* L12 TiPt3 [Pm-3m]: MACE-MPA-0 (machine-learned potential) polycrystalline longitudinal sound velocity 4.829 km/s, polycrystalline transverse sound velocity 2.555 km/s, θ_D^el 342.3 K
* CoCuAl2 [#225]: PET-OMat-S (machine-learned potential) polycrystalline longitudinal sound velocity 6.194 km/s, polycrystalline transverse sound velocity 3.221 km/s, θ_D^el 463.6 K
* MnZr2Al [Fm-3m]: PET-OMat-S (machine-learned potential) polycrystalline longitudinal sound velocity 5.232 km/s, polycrystalline transverse sound velocity 2.308 km/s, θ_D^el 296.7 K
* aluminium: PET-OMAD-S (machine-learned potential) polycrystalline longitudinal sound velocity 6.884 km/s, polycrystalline transverse sound velocity 3.667 km/s, θ_D^el 482.3 K [observed: longitudinal speed of sound = 6300 m/s, or 6.3 km/s (typical value), transverse speed of sound = 3.04 km/s (298 K), Debye temperature = 428 K (compiled low-temperature limit)]
* B1 lanthanum mononitride: GGA-PBE polycrystalline longitudinal sound velocity 5.573 km/s, polycrystalline transverse sound velocity 3.138 km/s, θ_D^el 391.7 K [observed: Debye temperature = 300 K (B1, calorimetric, computed per mole of metal atoms, not per mole of all atoms, low-temperature specific heat)]
* antiperovskite Sc3TlC: PET-OMat-S (machine-learned potential) polycrystalline longitudinal sound velocity 5.716 km/s, polycrystalline transverse sound velocity 3.615 km/s, θ_D^el 444.4 K
* Ti3InC [#221], lattice fixed to that of Sc3InC: MACE-MPA-0 (machine-learned potential) polycrystalline longitudinal sound velocity 4.624 km/s, polycrystalline transverse sound velocity 2.764 km/s, θ_D^el 343.0 K
* Cr3InN [Pm-3m]: MACE-MPA-0 (machine-learned potential) polycrystalline longitudinal sound velocity 5.206 km/s, polycrystalline transverse sound velocity 2.933 km/s, θ_D^el 422.8 K
* NiCu3 [Pm-3m]: PW91 polycrystalline longitudinal sound velocity 5.049 km/s, polycrystalline transverse sound velocity 2.393 km/s, θ_D^el 355.0 K
* RuRhAl2 [#225], lattice fixed to that of RuCoAl2: PET-MAD-S 1.6 (machine-learned potential) polycrystalline longitudinal sound velocity 7.259 km/s, polycrystalline transverse sound velocity 4.021 km/s, θ_D^el 577.3 K
* rock-salt stannous sulfide: PET-MAD-S 1.6 (machine-learned potential) polycrystalline longitudinal sound velocity 4.296 km/s, polycrystalline transverse sound velocity 2.353 km/s, θ_D^el 268.0 K [observed: SnS (Pnma): longitudinal speed of sound = 3715 m/s (ultrasonic pulse echo), transverse speed of sound = 1701 m/s (ultrasonic pulse echo); SnS (orthorhombic layer, Pnma): Debye temperature = 300 K (calorimetric, three-dimensional Debye fit over narrow temperature range)]
* rock-salt cadmium(II) sulfide [#225]: GGA-PBEsol polycrystalline longitudinal sound velocity 4.716 km/s, polycrystalline transverse sound velocity 2.501 km/s, θ_D^el 307.9 K [observed: CdS (P63mc): longitudinal speed of sound = 4.5 km/s (single crystal, 300 K, piezoelectrically active mode), transverse speed of sound = 1.76 km/s; CdS (wurtzite, P63mc): Debye temperature = 215 K (calorimetric, low-temperature limit)]
* vanadium dihydride [#225], lattice fixed to that of TiH2: PET-OMat-S (machine-learned potential) polycrystalline longitudinal sound velocity 6.195 km/s, polycrystalline transverse sound velocity 3.777 km/s, θ_D^el 642.0 K
* Ag [Fm-3m]: GFN1-xTB (tight binding) polycrystalline longitudinal sound velocity 3.876 km/s, polycrystalline transverse sound velocity 1.525 km/s, θ_D^el 193.2 K [observed: longitudinal speed of sound = 3650 m/s (298 K), transverse speed of sound = 1600 m/s, or 1.6 km/s, Debye temperature = 227 K (from the heat capacity)]